DFT results

formula, space group, system, functional, remark, result, expt.
InGa6P2Sb5, R3m, -, DFT (PBEsol), -, E_f -0.11 eV/atom, -
K2PbSnCl6, P4/mmm, -, r2SCAN+rVV10, -, volume per atom 34.2 Å³/atom, -
Sc2GeSiO7, Cm, +0.8% biaxial strain in the (001) plane, DFT (PBEsol), -, E_strained − E_unstrained 0.837 meV/atom; average of the two in-plane principal stresses (tension taken as positive) 1.453 GPa, -
Al6N5P, P3m1, ε_biax = -1% in the (0001) plane, RPBE, -, density of states within about 0.4 eV of the Fermi energy 0.092 states/eV per atom, -
β-copper(I) chloride, -, +1.6% uniaxial deformation along [1-100], DFT (PBE), without LO-TO splitting, ω_max(Γ) 243 cm^-1, "unstrained CuCl (F-43m): highest zone-centre phonon 166 cm⁻¹ (4.2 K, inelastic neutron scattering)"
ZnZrO2Br2, P4mm, -, PBE+D3(BJ), without LO-TO splitting, ω_max(Γ) 584 cm^-1, -
BaCaZr2O6, Pmm2, -, DFT (PBEsol), -, density ρ 5.271 g/cm^3; mean nearest-neighbor separation 2.152 Å; cell length a 4.132 Å; lattice constant b 5.850 Å; c lattice constant 5.942 Å; mean distance d_avg of the 6 nearest atoms from the Zr site 2.085 Å, -
Fe2PtNi, Pmmm, -, SevenNet-0 (machine-learned potential), without LO-TO splitting, ω_max(Γ) 256 cm^-1, -
Y2Bi2Se3Te3, Cm, ε_biax = -3% in the (100) plane, r2SCAN+D3(BJ), -, maximum first-shell bond length around tellurium 3.236 Å; out-of-plane strain normal to (100) 2.193 %, -
Rb3MnGe2O7, C2/c, -, PBE+U, -, cell length a 9.031 Å; lattice constant b 18.38 Å; c lattice constant 7.232 Å; lattice angle β of the conventional cell 122.9 deg, -
Sc2In2AlN5, R3m, -2.25% uniaxial deformation along [0001], DFT (PBEsol), -, computed electronic band gap 0.99 eV, -
CoNi4Si10, Immm, ε_biax = -2% in the (100) plane, DFT (PBEsol), -, volume per atom 12.6 Å³/atom, -
Ti3Co3Ge2Si, P-6, ε_biax = +1% in the (0001) plane, SCAN, -, density of states within about 0.2 eV of the Fermi energy 0.736 states/eV per atom, -
AgPd2AuIn2, P3m1, -, DFT (PBEsol), -, density ρ 12.13 g/cm^3; mean nearest-neighbor separation 2.768 Å; cell length a 4.565 Å; c lattice constant 5.669 Å; mean distance d_avg of the 14 nearest atoms from the In site 3.003 Å, -
WMo7, P2/m, -, DFT (PBEsol), -, cell length a 2.716 Å; lattice constant b 8.867 Å; c lattice constant 5.197 Å; density ρ 11.53 g/cm^3; mean nearest-neighbor separation 2.712 Å; lattice angle β of the conventional cell 100.0 deg, -
HgZn3S3Te, Cm, -0.75% uniaxial deformation along [001], DFT-LDA, doubtful: it includes the strain energy of another functional's geometry, E_strained − E_unstrained -0.346 meV/atom, -